Relaxed structures from a DFT study of Mo on Zr's site in PbZrO3 (Pbam)

They can include metastable forms and reference structures, such as a clean host or a free molecule. Learned potentials proposed many of the starting structures, and made any amorphous part.

A periodic cell (MoO48Pb16Zr15, charge +2), relaxed in r2SCAN with forces of up to 0.37 eV/Å left:
80
Lattice="-5.9157 0 8.2202 5.9157 0 8.2202 0 11.8259 0" pbc="T T T"
O 0.3 3.037 1.831
O -0.175 8.98 1.793
Mo 1.396 4.501 2.078
O 0.101 5.787 2.134
O 0.034 0.062 2.417
O 1.543 4.19 3.942
O -1.318 1.87 4.1
Pb -1.814 4.4 4.123
O -1.62 7.704 4.099
O 1.32 9.992 4.106
Pb 1.158 1.419 4.157
Pb 1.803 7.445 4.193
Pb -1.135 10.317 4.167
O 0.01 0.01 5.771
O -2.989 5.918 5.848
O 2.94 5.899 5.762
O -2.967 0.016 6.036
O 2.958 0.007 6.005
O 0.031 5.933 6.02
Zr -4.376 10.359 6.149
Zr -1.538 1.483 6.163
Zr 4.386 1.471 6.168
Zr 1.431 4.455 6.173
Zr -1.42 7.363 6.171
Zr 1.541 10.366 6.181
O 0.211 2.816 6.347
O 3.163 3.13 6.278
O -2.765 3.107 6.424
O -3.144 8.733 6.4
O 2.739 8.689 6.354
O -0.211 9.026 6.366
O -1.185 1.173 8.222
O 4.754 1.247 8.243
Pb -4.676 1.514 8.208
Pb 1.184 1.542 8.228
Pb 4.173 4.362 8.212
O 1.765 4.73 8.197
O -1.778 7.033 8.219
O 4.138 7.014 8.213
Pb 1.728 7.429 8.202
Pb -4.159 7.478 8.215
Pb -1.222 10.306 8.222
Pb 4.737 10.273 8.194
O -4.738 10.702 8.212
O 1.176 10.679 8.217
Pb -1.737 4.395 8.307
O -4.196 4.684 8.36
O 0.172 2.83 10.035
O -3.137 8.728 10.013
O 2.815 8.74 10.017
O -0.16 8.957 10.013
O -2.836 3.112 10.114
O 3.175 3.107 10.078
Zr 4.34 1.417 10.292
Zr -1.556 1.479 10.289
Zr 1.432 4.445 10.285
Zr -1.418 7.389 10.268
Zr 4.424 7.43 10.26
Zr -4.375 10.361 10.274
Zr 1.513 10.351 10.281
O 2.938 0.013 10.413
O -0.038 5.871 10.402
O -2.939 11.807 10.431
O -3.04 5.8 10.519
O 2.967 5.91 10.622
O -0.02 11.806 10.641
Pb 1.145 1.468 12.336
O -1.292 1.847 12.331
O -1.665 7.675 12.31
O 1.329 9.976 12.323
Pb -1.174 10.389 12.343
O 1.613 4.096 12.351
Pb -1.747 4.416 12.352
Pb 1.797 7.35 12.385
O -0.025 11.804 14.01
O -0.023 5.856 14.244
Zr 1.439 4.425 14.399
Zr -1.414 7.349 14.381
O 0.229 2.78 14.611
O -0.184 8.974 14.626

A periodic cell (MoO48Pb16Zr15, atomic moments summing to 1.8 μB), relaxed in r2SCAN with forces of up to 0.20 eV/Å left:
80
Lattice="-5.9157 0 8.2202 5.9157 0 8.2202 0 11.8259 0" pbc="T T T"
O 0.188 2.935 1.809
O -0.185 9 1.8
Zr -1.392 7.332 2.05
Mo 1.464 4.416 2.053
O -0.001 5.9 2.178
O 0.028 0.042 2.429
Pb 1.761 7.275 4.046
Pb 1.159 1.453 4.141
O -1.315 1.871 4.11
O 1.551 4.178 4.053
Pb -1.763 4.424 4.053
O -1.627 7.731 4.108
O 1.318 9.973 4.106
Pb -1.128 10.316 4.13
O 0.001 0.007 5.767
O -2.988 5.927 5.821
O 2.92 5.931 5.768
O -2.97 0.015 6.015
O 2.933 0.027 6.01
O -0.016 5.905 6.059
Zr -1.539 1.472 6.165
Zr 4.386 1.466 6.17
Zr 1.42 4.456 6.162
Zr -1.432 7.365 6.171
Zr 1.539 10.346 6.161
Zr -4.381 10.355 6.167
O 3.178 3.132 6.307
O 0.218 2.799 6.376
O -2.76 3.102 6.41
O -3.133 8.749 6.408
O 2.799 8.761 6.448
O -0.201 9.015 6.387
O -1.175 1.151 8.218
O 4.738 1.215 8.228
Pb 1.2 1.529 8.22
O 1.787 4.731 8.212
O -1.789 7.034 8.223
O 4.134 7.019 8.211
Pb -4.181 7.419 8.237
Pb 1.766 7.443 8.241
Pb 4.716 10.248 8.215
Pb -1.209 10.294 8.229
O -4.735 10.701 8.219
O 1.172 10.693 8.216
Pb -4.685 1.57 8.262
Pb -1.77 4.4 8.258
Pb 4.214 4.387 8.253
O -4.187 4.739 8.27
O 0.166 2.829 10.024
O -3.145 8.732 10.019
O 2.784 8.747 10.029
O -0.178 8.983 10.028
O -2.832 3.042 10.079
O 3.155 3.11 10.088
Zr -1.534 1.465 10.284
Zr 4.385 1.462 10.285
Zr 1.421 4.447 10.277
Zr -1.427 7.374 10.277
Zr -4.378 10.36 10.275
Zr 1.546 10.366 10.276
O 2.963 0.018 10.401
O -0.013 5.9 10.4
O -2.922 11.785 10.436
O -3.008 5.881 10.576
O 2.94 5.927 10.627
O -0.007 11.814 10.648
O -1.299 1.844 12.331
O 1.614 4.078 12.333
Pb 1.826 7.377 12.31
O -1.659 7.716 12.314
O 1.339 9.984 12.325
Pb -1.149 10.39 12.307
Pb 1.151 1.48 12.376
Pb -1.814 4.412 12.357
O -0.031 11.799 14.004
O -0.051 5.861 14.24
Zr 1.434 4.455 14.38
Zr -1.435 7.366 14.365
O 0.233 2.783 14.598
O -0.172 8.971 14.639

A periodic cell (MoO48Pb16Zr15, charge -2, atomic moments summing to 2 μB), relaxed in r2SCAN with forces of up to 0.18 eV/Å left:
80
Lattice="-5.9157 0 8.2202 5.9157 0 8.2202 0 11.8259 0" pbc="T T T"
O -0.133 8.946 1.775
O 0.221 2.756 1.877
Mo 1.543 4.403 2.148
Zr -1.402 7.336 2.061
O -0.027 5.85 2.208
O -0.032 11.809 2.442
Pb 1.166 1.59 3.948
Pb -1.519 4.409 3.952
O -1.309 1.875 4.121
Pb 1.78 7.366 4.147
O -1.597 7.699 4.111
O 1.318 9.962 4.11
O 0.937 4.152 4.204
Pb -1.125 10.345 4.204
O 2.98 5.849 5.726
O 0.074 0.061 5.774
O -2.881 5.858 5.892
O -2.878 11.742 6.001
O 3.072 11.724 6.03
Zr 4.396 1.484 6.145
Zr -1.515 1.453 6.154
Zr 1.398 4.45 6.171
O 0.115 6.069 6.206
Zr -1.431 7.379 6.196
Zr -4.374 10.355 6.187
Zr 1.554 10.367 6.163
O 3.034 3.023 6.28
O -3.211 8.687 6.279
O -0.259 9.101 6.34
O 2.715 8.674 6.373
O -2.861 2.979 6.472
O 0.056 2.916 6.591
O -1.149 1.039 8.208
O 4.666 1.178 8.209
Pb 1.211 1.554 8.207
Pb -4.641 1.69 8.235
Pb -1.783 4.354 8.171
Pb 4.197 4.385 8.225
O -4.162 4.71 8.249
O 1.84 4.754 8.232
O 4.136 7.014 8.202
O -1.757 7.239 8.224
Pb 4.711 10.268 8.231
O -4.743 10.668 8.21
O 1.196 10.662 8.215
Pb 1.725 7.376 8.287
Pb -1.213 10.243 8.251
Pb -4.172 7.223 8.409
O -2.788 2.957 9.852
O 0.217 2.794 10.008
O 2.854 8.79 10.037
O -0.125 8.984 10.027
O 3.193 3.131 10.081
O -3.073 8.823 10.089
Zr -1.514 1.407 10.238
Zr 4.389 1.45 10.249
Zr 1.438 4.471 10.315
O 0.007 5.923 10.281
Zr -1.402 7.393 10.293
Zr -4.385 10.345 10.27
Zr 1.555 10.339 10.285
O -2.991 0.018 10.416
O 2.915 0.049 10.446
O -3.042 6.069 10.461
O 2.923 5.963 10.572
O 0.013 11.806 10.645
Pb -1.926 4.37 12.149
Pb 1.151 1.49 12.273
O -1.326 1.826 12.292
O 1.538 4.107 12.336
O -1.618 7.736 12.333
O 1.322 9.967 12.331
Pb 1.852 7.402 12.434
Pb -1.143 10.345 12.408
O 0.044 0.042 13.968
Zr 1.439 4.463 14.354
O 0.135 6.05 14.365
Zr -1.429 7.341 14.372
O -0.289 9.075 14.566
O 0.124 2.877 14.658

A periodic cell (MoO48Pb16Zr15, charge -2, atomic moments summing to 3.2 μB), relaxed in r2SCAN with forces of up to 0.16 eV/Å left:
80
Lattice="-5.9157 0 8.2202 5.9157 0 8.2202 0 11.8259 0" pbc="T T T"
O 0.167 2.782 1.791
O -0.151 8.973 1.79
Zr -1.431 7.371 2.049
Mo 1.444 4.455 2.056
O -0.089 5.868 2.119
O -0.023 11.811 2.43
Pb 1.139 1.59 3.974
Pb -1.527 4.454 3.969
O -1.302 1.879 4.106
O 1.011 4.202 4.096
O -1.58 7.717 4.117
O 1.297 9.963 4.108
Pb 1.774 7.332 4.156
Pb -1.135 10.348 4.179
O 0.062 0.046 5.767
O -2.878 5.86 5.795
O 2.996 5.895 5.785
O -2.868 11.744 5.994
O 3.053 11.738 6.002
Zr 1.474 4.407 6.104
O 0.114 6.02 6.138
Zr -1.511 1.468 6.163
Zr 4.402 1.451 6.182
Zr -1.412 7.356 6.182
Zr -4.362 10.359 6.182
Zr 1.55 10.365 6.159
O -3.211 8.662 6.332
O 2.72 8.687 6.323
O -2.835 3.003 6.434
O -0.254 9.069 6.373
O 0.132 2.863 6.498
O 3.06 2.963 6.529
O -1.198 1.095 8.221
O 4.726 1.084 8.222
Pb -4.692 1.624 8.24
Pb 1.224 1.56 8.205
Pb -1.758 4.383 8.24
O -4.096 4.778 8.212
O 1.828 4.794 8.215
O -1.819 7.086 8.216
O 4.11 7.077 8.2
Pb 1.701 7.337 8.224
Pb -1.21 10.279 8.243
Pb 4.713 10.273 8.243
O -4.724 10.669 8.217
O 1.187 10.657 8.209
Pb 4.197 4.39 8.262
Pb -4.2 7.312 8.265
O 0.187 2.823 9.985
O 3.161 3.109 10.045
O -3.105 8.782 10.049
O -0.186 9.003 10.025
O -2.8 3.068 10.056
O 2.801 8.762 10.063
O 0.055 5.992 10.203
Zr -1.529 1.447 10.266
Zr 4.38 1.445 10.257
Zr 1.424 4.474 10.293
Zr -1.443 7.374 10.29
Zr -4.38 10.344 10.284
Zr 1.529 10.334 10.277
O -2.989 0.029 10.439
O 2.92 0.025 10.442
O -0.002 0.002 10.636
O 2.93 5.935 10.631
O -3.002 5.954 10.623
Pb 1.161 1.466 12.29
O -1.264 1.83 12.337
O 1.533 4.082 12.325
Pb -1.811 4.353 12.273
O -1.586 7.753 12.331
O 1.302 9.979 12.334
Pb 1.842 7.377 12.4
Pb -1.147 10.323 12.397
O 0.07 0.036 14.018
Zr 1.475 4.448 14.356
O 0.137 6.036 14.356
Zr -1.417 7.361 14.381
O -0.256 9.072 14.591
O 0.125 2.89 14.691

A periodic cell (MoO48Pb16Zr15, charge -4), relaxed in r2SCAN with forces of up to 0.16 eV/Å left:
80
Lattice="-5.9157 0 8.2202 5.9157 0 8.2202 0 11.8259 0" pbc="T T T"
O -0.101 8.884 1.76
O -0.466 5.586 1.967
O 0.209 2.874 2.097
O -0.095 11.742 2.286
Pb -1.57 4.479 3.747
Pb 1.564 6.984 3.787
Pb 1.291 1.889 3.941
O -1.39 1.717 4.129
O 1.625 4.245 4.067
O -1.444 7.613 4.09
O 1.226 10.089 4.109
Pb -1.16 10.487 4.12
O 2.986 5.928 5.792
O -3.056 0.139 6.04
O 0.046 5.941 5.985
O -3.022 5.98 5.953
O -0.211 11.636 5.964
O 2.939 0 6.083
O -2.888 8.94 6.125
Zr 1.545 10.368 6.121
Zr -1.549 1.543 6.167
Zr 4.369 1.478 6.166
O 0.23 2.768 6.221
O 3.071 3.037 6.179
Zr 1.436 4.461 6.197
Zr -1.421 7.383 6.176
Zr -4.324 10.373 6.194
O 2.875 8.846 6.501
O -2.852 3.089 6.582
O -0.011 8.867 6.58
O -5.038 4.254 8.141
Pb 1.676 7.534 8.132
Pb -1.137 10.357 8.097
O -1.128 1.214 8.217
O 4.709 1.416 8.223
Pb 1.222 1.545 8.211
O 1.662 4.657 8.223
O 4.198 7.062 8.181
Pb 4.812 10.281 8.173
O -4.639 10.624 8.224
O 1.214 10.808 8.205
Pb -4.683 1.895 8.252
Pb 4.428 4.54 8.294
O -1.697 7.116 8.257
Pb -1.914 4.554 8.482
Pb -4.239 7.121 8.51
O -0.04 8.965 9.874
O 2.829 8.806 9.971
Mo -4.345 4.682 10.131
O 0.246 2.752 10.179
O -2.827 3.063 10.22
O 3.235 3.212 10.193
O -3.129 8.671 10.185
Zr -1.541 1.458 10.274
Zr 4.404 1.474 10.278
Zr 1.417 4.468 10.266
Zr 4.406 7.423 10.256
Zr -1.344 7.461 10.326
Zr -4.359 10.345 10.271
Zr 1.519 10.411 10.271
O 2.893 0.106 10.352
O -2.978 11.822 10.362
O 0.095 5.987 10.462
O -0.07 11.749 10.561
O 2.85 5.988 10.7
O -2.638 5.811 10.802
O -1.351 1.641 12.312
O 1.58 4.08 12.34
O -1.285 7.849 12.339
O 1.28 10.028 12.309
Pb 1.153 1.591 12.38
Pb -1.751 4.381 12.441
Pb 1.684 7.355 12.444
Pb -1.133 10.428 12.425
O -0.073 11.738 14.112
O 0.009 5.937 14.161
O 0.216 2.707 14.329
Zr 1.47 4.459 14.35
Zr -1.44 7.407 14.333
O -0.148 9.023 14.62

A periodic cell (MoO48Pb16Zr15, charge -4, atomic moments summing to 1.9 μB), relaxed in r2SCAN with forces of up to 0.18 eV/Å left:
80
Lattice="-5.9157 0 8.2202 5.9157 0 8.2202 0 11.8259 0" pbc="T T T"
O -0.082 2.977 1.555
O -0.114 8.918 1.818
O 0.025 5.943 2.014
Zr -1.411 7.357 2.022
Zr -1.487 1.453 2.071
Mo 1.434 4.419 2.076
O -0.131 11.666 2.258
Pb 1.643 2.202 3.919
O -1.416 1.813 4.09
Pb -1.626 4.465 4.075
O -1.523 7.548 4.137
O 1.272 10.008 4.102
Pb -1.096 10.41 4.112
O 0.803 4.583 4.182
Pb 1.566 7.128 4.206
O 3.027 5.833 5.744
O -2.805 5.738 5.91
O -0.062 11.697 5.9
O -2.929 11.771 5.977
Zr -1.456 1.429 6.125
Zr 1.559 10.333 6.141
O 3.094 11.672 6.079
Zr 4.355 1.457 6.175
Zr 1.511 4.395 6.19
Zr -1.435 7.352 6.226
O 2.687 8.625 6.241
Zr -4.367 10.348 6.199
O 0.206 6.113 6.286
O -3.179 8.668 6.278
O -0.196 8.975 6.423
O -2.866 2.934 6.462
O 0.106 2.896 6.523
O 3.072 2.938 6.852
O 4.721 1.024 8.19
O -1.196 1.051 8.196
Pb -4.675 1.705 8.214
Pb -1.757 4.308 8.152
O -4.139 4.665 8.231
O 1.747 4.853 8.244
O 4.084 7.191 8.204
Pb 1.597 7.304 8.178
Pb -1.175 10.291 8.168
O -4.697 10.602 8.218
O 1.252 10.566 8.22
Pb 1.364 1.604 8.254
O -1.818 7.106 8.257
Pb 4.741 10.37 8.336
Pb 4.271 4.348 8.376
Pb -4.222 7.287 8.409
O 0.165 2.849 9.942
O -2.741 2.985 9.887
O 3.011 2.966 9.957
O -0.207 9.022 10.033
O -3.12 8.752 10.072
Zr -1.455 1.405 10.203
Zr 1.406 4.47 10.3
O 0.141 6.08 10.269
Zr -1.441 7.386 10.331
O 2.77 8.687 10.288
Zr 1.535 10.336 10.266
Zr -4.344 10.368 10.306
O -2.896 11.785 10.386
O 2.941 11.809 10.408
O 0.077 0.006 10.632
O 3.04 5.806 10.581
O -3.007 5.922 10.634
Pb -1.867 4.315 12.224
O -1.269 1.77 12.31
O 1.526 4.096 12.339
Pb 1.855 7.509 12.301
O -1.468 7.75 12.34
O 1.272 9.952 12.344
Pb 1.193 1.438 12.353
Pb -1.146 10.283 12.441
O 0.074 0.051 14.015
Zr 1.425 4.473 14.361
O 0.136 6.046 14.415
Zr -1.434 7.381 14.386
O -0.275 9.095 14.558
O 0.094 2.883 14.66

A periodic cell (MoO48Pb16Zr15, charge -3, atomic moments summing to 1 μB), relaxed in r2SCAN with forces of up to 0.15 eV/Å left:
80
Lattice="-5.9157 0 8.2202 5.9157 0 8.2202 0 11.8259 0" pbc="T T T"
O -0.106 8.898 1.902
Zr -1.44 7.35 2.09
O -0.192 5.789 2.203
O -0.157 11.726 2.292
O 0 2.775 2.652
Pb -1.398 4.154 4.003
O 1.647 4.304 3.989
Pb 1.72 7.09 3.984
O -1.705 7.757 4.092
O 1.312 10.03 4.111
O -1.968 1.664 4.156
Pb -1.139 10.35 4.242
Pb 1.411 1.669 4.264
O 0.054 0.109 5.726
O -2.914 5.915 5.798
O -0.02 2.936 5.881
O 2.91 5.926 5.866
O 0.058 5.987 5.932
O 3.069 11.743 6.038
O 2.885 2.878 6.095
Zr -1.409 7.354 6.13
Zr -1.546 1.466 6.183
Zr 4.443 1.521 6.197
Zr 1.47 4.438 6.174
Zr -4.38 10.418 6.222
Zr 1.552 10.38 6.154
O -2.744 11.592 6.193
O -3.257 8.636 6.285
O -0.283 9.108 6.308
O 2.774 8.784 6.412
O -2.942 2.96 6.586
O -4.051 4.983 8.142
O -1.07 1.228 8.216
O 1.323 4.361 8.177
O -1.723 7.122 8.173
O 4.33 7.374 8.195
Pb -1.225 10.335 8.248
O -4.695 10.355 8.228
O 1.131 10.705 8.183
O 4.573 1.549 8.268
Pb 1.375 1.564 8.338
Pb -4.561 1.934 8.324
Pb -1.732 4.535 8.297
Pb -4.181 7.453 8.28
Pb 4.685 10.022 8.273
Pb 1.795 7.51 8.357
Pb 4.779 4.266 8.454
O 2.896 8.944 9.905
O 0.024 8.784 9.954
O -2.684 3.104 10.056
O 3.262 3.269 10.113
Mo -4.569 4.283 10.082
O -3.024 8.809 10.058
O 2.647 0.256 10.232
O 0.368 2.608 10.225
Zr 1.497 4.477 10.241
O -3.059 0.083 10.341
Zr -1.488 1.399 10.286
Zr 4.38 1.406 10.335
O -0.183 5.713 10.349
O 2.722 6.142 10.305
Zr -1.421 7.376 10.273
Zr -4.39 10.361 10.297
Zr 1.473 10.377 10.297
O -3.049 5.913 10.418
O -0.209 11.598 10.556
Pb -1.873 4.346 12.088
Pb 1.315 1.649 12.26
O -1.373 1.763 12.313
O 1.6 4.08 12.302
O -1.673 7.618 12.291
O 1.426 10.063 12.325
Pb 1.742 7.51 12.556
Pb -1.242 10.399 12.574
O -0.015 11.808 14.084
O 0.098 6.02 14.224
Zr 1.502 4.505 14.324
Zr -1.458 7.325 14.354
O -0.245 9.028 14.395
O 0.101 2.948 14.544

A periodic cell (MoO48Pb16Zr15, charge -1, atomic moments summing to 2.7 μB), relaxed in r2SCAN with forces of up to 0.20 eV/Å left:
80
Lattice="-5.9157 0 8.2202 5.9157 0 8.2202 0 11.8259 0" pbc="T T T"
O 0.142 2.809 1.819
O -0.177 8.996 1.792
Mo 1.469 4.434 2.057
Zr -1.39 7.343 2.056
O 0.003 5.931 2.201
O 0.001 11.825 2.439
Pb 1.756 7.26 4.047
Pb 1.141 1.537 4.076
O -1.335 1.851 4.115
O 1.557 4.127 4.139
Pb -1.752 4.428 4.05
O -1.625 7.745 4.11
O 1.322 9.957 4.105
Pb -1.137 10.367 4.117
O -2.975 5.923 5.789
O 2.923 5.944 5.79
O -0.004 11.823 5.77
O -2.962 0 6.003
O 2.942 0.015 6.011
O -0.02 5.903 6.056
Zr 1.537 10.355 6.147
Zr -1.534 1.462 6.166
Zr 4.384 1.459 6.165
Zr 1.415 4.444 6.172
Zr -1.431 7.372 6.169
Zr -4.382 10.356 6.177
O 3.177 3.123 6.349
O 0.203 2.794 6.417
O -2.756 3.093 6.392
O -3.143 8.738 6.413
O -0.189 9.004 6.4
O 2.801 8.768 6.457
O -1.18 1.13 8.223
O 4.723 1.159 8.209
Pb 1.204 1.523 8.229
Pb -1.81 4.397 8.249
O -4.189 4.721 8.185
O 1.802 4.756 8.227
O -1.777 7.045 8.22
O 4.142 7.021 8.214
Pb 1.77 7.442 8.229
Pb -1.208 10.281 8.229
Pb 4.714 10.272 8.218
O -4.733 10.699 8.221
O 1.172 10.693 8.215
Pb -4.696 1.64 8.267
Pb 4.223 4.394 8.263
Pb -4.171 7.397 8.262
O 0.162 2.833 10.014
O -3.136 8.744 10.011
O 2.778 8.74 10.028
O -0.186 9.002 10.035
O -2.825 3.037 10.076
O 3.14 3.098 10.062
Zr -1.533 1.466 10.282
Zr 4.399 1.478 10.268
Zr 1.419 4.445 10.275
Zr -1.426 7.372 10.287
Zr -4.377 10.359 10.274
Zr 1.552 10.368 10.275
O 2.964 0 10.408
O 0.008 5.921 10.416
O -2.927 11.791 10.441
O -2.966 5.93 10.603
O 2.951 5.92 10.636
O 0.002 11.821 10.649
O -1.308 1.839 12.327
O 1.635 4.061 12.315
Pb 1.829 7.383 12.306
O -1.643 7.748 12.324
O 1.339 9.983 12.326
Pb -1.147 10.382 12.303
Pb 1.163 1.473 12.375
Pb -1.859 4.415 12.35
O -0.022 11.8 13.991
O -0.042 5.884 14.214
Zr 1.427 4.462 14.366
Zr -1.436 7.377 14.366
O 0.216 2.788 14.582
O -0.173 8.98 14.64

A periodic cell (MoO48Pb16Zr15, charge +1, atomic moments summing to 0.9 μB), relaxed in r2SCAN with forces of up to 0.16 eV/Å left:
80
Lattice="-5.9157 0 8.2202 5.9157 0 8.2202 0 11.8259 0" pbc="T T T"
O 0.283 3.049 1.841
O -0.188 9.001 1.803
Zr -1.388 7.334 2.048
Mo 1.455 4.434 2.055
O 0.078 5.882 2.166
O 0.046 0.074 2.413
O -1.307 1.871 4.102
O 1.543 4.202 4.052
Pb -1.789 4.399 4.084
Pb 1.782 7.337 4.096
O -1.613 7.722 4.104
O 1.312 9.983 4.105
Pb -1.126 10.296 4.137
Pb 1.16 1.439 4.184
O -2.997 5.936 5.83
O 2.912 5.937 5.794
O -0.009 11.823 5.779
O 2.917 0.04 6.014
O -3.006 0.046 6.054
O -0.026 5.902 6.073
Zr -1.539 1.473 6.157
Zr 4.382 1.461 6.177
Zr 1.406 4.457 6.153
Zr -1.435 7.369 6.175
Zr -4.384 10.343 6.155
Zr 1.539 10.344 6.172
O 3.191 3.148 6.282
O 0.222 2.787 6.371
O -2.75 3.112 6.397
O -3.122 8.759 6.404
O 2.796 8.752 6.425
O -0.2 9.016 6.373
O -1.187 1.165 8.218
O 4.762 1.264 8.243
Pb -4.67 1.484 8.167
Pb 1.191 1.536 8.232
Pb -1.759 4.403 8.246
Pb 4.18 4.38 8.226
O 1.791 4.716 8.21
O -1.798 7.028 8.226
O 4.15 7.029 8.212
Pb -4.18 7.426 8.222
Pb 1.772 7.424 8.236
Pb 4.716 10.239 8.207
Pb -1.221 10.301 8.221
O -4.739 10.715 8.214
O 1.165 10.684 8.218
O -4.182 4.747 8.271
O 0.172 2.825 10.038
O -3.157 8.715 10.033
O 2.799 8.74 10.038
O -0.179 8.971 10.03
O -2.843 3.104 10.104
O 3.197 3.116 10.099
Zr 4.35 1.414 10.293
Zr -1.545 1.48 10.284
Zr 1.423 4.44 10.277
Zr -1.419 7.38 10.27
Zr 1.529 10.344 10.274
Zr -4.376 10.363 10.273
O 2.946 0.008 10.405
O -0.011 5.9 10.389
O -2.926 11.799 10.426
O -3.053 5.821 10.541
O 2.96 5.925 10.617
O -0.027 11.813 10.64
O -1.311 1.835 12.336
O 1.624 4.09 12.334
Pb 1.828 7.357 12.303
O -1.677 7.682 12.306
O 1.325 9.989 12.324
Pb -1.162 10.394 12.3
Pb 1.145 1.491 12.362
Pb -1.799 4.391 12.397
O -0.042 11.795 14.016
O -0.069 5.835 14.233
Zr 1.432 4.453 14.389
Zr -1.426 7.362 14.363
O 0.252 2.76 14.569
O -0.166 8.966 14.645

A periodic cell (MoO48Pb16Zr15, charge -2, atomic moments summing to 2 μB), relaxed in r2SCAN with forces of up to 0.15 eV/Å left:
80
Lattice="-5.9157 0 8.2202 5.9157 0 8.2202 0 11.8259 0" pbc="T T T"
O -0.163 8.978 1.814
O 0.205 2.8 2.107
Zr -1.366 7.353 2.067
O 0.041 5.918 2.193
O -0.028 11.788 2.428
Pb -1.737 4.372 3.92
Pb 1.223 1.736 3.998
O 1.672 4.183 4.091
Pb 1.726 7.213 4.068
O -1.632 7.677 4.143
O 1.311 9.984 4.132
Pb -1.125 10.44 4.108
O -1.415 1.79 4.161
O 2.916 5.96 5.828
O -0.116 11.688 5.893
O -3.009 5.923 6.032
O 0.014 5.9 5.986
O -2.994 0.048 6.072
O 2.889 0.053 6.111
Zr -1.524 1.485 6.196
Zr 4.388 1.456 6.158
Zr 1.418 4.438 6.199
Zr -1.399 7.36 6.193
Zr -4.346 10.365 6.203
Zr 1.54 10.362 6.152
O 0.28 2.718 6.262
O 3.213 3.157 6.288
O -3.06 8.773 6.438
O 2.863 8.807 6.518
O -0.076 8.898 6.509
O -2.815 3.056 6.569
O -1.075 1.142 8.237
O 4.711 1.385 8.233
Pb 1.259 1.492 8.197
Pb -4.665 1.794 8.208
O -5 4.164 8.17
Pb 4.359 4.412 8.241
O 1.689 4.655 8.235
O 4.176 7.029 8.246
Pb 1.774 7.487 8.225
Pb -1.158 10.283 8.191
Pb 4.788 10.268 8.17
O 1.214 10.72 8.248
O -1.685 7.099 8.28
Pb -4.093 7.413 8.275
O -4.682 10.619 8.252
Pb -1.903 4.504 8.395
O -0.122 8.982 10.035
O -2.861 2.944 10.107
O -3.132 8.713 10.056
O 2.771 8.705 10.094
O 0.258 2.742 10.226
O 3.21 3.149 10.177
Mo -4.368 4.455 10.186
Zr -1.51 1.44 10.278
Zr 4.414 1.471 10.288
Zr 1.419 4.448 10.264
Zr -4.358 10.356 10.29
Zr 1.557 10.379 10.301
O 2.973 0.013 10.4
Zr -1.377 7.41 10.355
O -2.903 11.756 10.409
O 0.046 5.936 10.506
O 2.966 5.904 10.633
O -0.018 11.742 10.643
O -2.912 5.953 10.738
Pb 1.193 1.613 12.342
O -1.39 1.661 12.323
Pb 1.85 7.445 12.289
Pb -1.149 10.438 12.322
O 1.716 4.075 12.355
Pb -1.82 4.413 12.444
O -1.581 7.789 12.378
O 1.341 9.975 12.362
O -0.114 11.667 14.146
O -0.1 5.807 14.219
O 0.255 2.662 14.297
Zr 1.44 4.453 14.392
Zr -1.41 7.386 14.393
O -0.082 8.891 14.732

A periodic cell (MoO48Pb16Zr15, charge -3, atomic moments summing to 1.1 μB), relaxed in r2SCAN with forces of up to 0.22 eV/Å left:
80
Lattice="-5.9157 0 8.2202 5.9157 0 8.2202 0 11.8259 0" pbc="T T T"
O 0.112 2.9 1.916
O -0.216 9.057 1.906
Zr -1.391 7.39 2.1
Mo 1.577 4.462 2.344
O 0.03 5.961 2.338
O 0.017 0.045 2.396
Pb -1.557 4.224 3.935
Pb 1.546 7.014 3.936
Pb 1.197 1.477 4.042
O -1.359 1.817 4.147
O -1.841 7.568 4.123
O 1.359 10.159 4.113
O 0.777 3.853 4.199
Pb -1.096 10.455 4.183
O 0.081 0.095 5.807
O 0.142 6.059 5.964
O -2.836 11.714 6.04
O 3.098 11.719 6.029
Zr 4.391 1.501 6.15
O 2.957 2.949 6.064
Zr 1.429 4.423 6.083
Zr -1.382 7.385 6.149
Zr 1.587 10.352 6.142
Zr -1.526 1.482 6.209
O 3.101 5.759 6.21
O -0.264 9.133 6.207
Zr -4.372 10.416 6.206
O -3.261 8.657 6.269
O -2.91 2.985 6.405
O -2.873 5.87 6.387
O 2.795 8.729 6.432
O 0.027 2.911 6.561
Pb -4.118 7.247 8.149
O -1.179 1.108 8.249
O 4.616 1.235 8.199
Pb 1.214 1.788 8.207
Pb -1.885 4.43 8.244
O 1.695 4.374 8.194
O 4.317 7.252 8.25
O -1.525 7.539 8.178
Pb -1.208 10.171 8.216
Pb 4.726 10.254 8.22
O 1.181 10.528 8.22
O -4.735 10.569 8.22
Pb -4.642 1.96 8.33
Pb 4.109 4.606 8.274
Pb 1.814 7.426 8.329
O -4.299 4.435 8.361
O -2.823 5.873 10.043
O 0.179 2.832 10.095
O -2.853 2.933 10.078
O -3.117 8.739 10.107
O 2.751 8.72 10.093
Zr 4.407 1.477 10.235
O 3.109 3.071 10.232
O 3.023 5.857 10.166
O 0.124 6.046 10.19
O -0.186 9.082 10.196
Zr -1.527 1.421 10.262
Zr 1.411 4.499 10.313
Zr -1.405 7.417 10.267
Zr -4.351 10.318 10.291
Zr 1.556 10.405 10.264
O -2.874 11.732 10.424
O 2.989 11.82 10.437
O 0.071 0.026 10.721
Pb -1.896 4.444 12.224
Pb 1.138 1.544 12.282
O -1.284 1.819 12.306
O -1.617 7.444 12.319
O 1.392 9.973 12.338
O 1.603 4.346 12.364
Pb 1.724 7.633 12.433
Pb -1.149 10.38 12.363
O 0.069 0.055 13.95
Zr 1.405 4.49 14.38
Zr -1.452 7.389 14.363
O 0.189 6.126 14.478
O -0.255 9.095 14.491
O 0.085 2.928 14.612
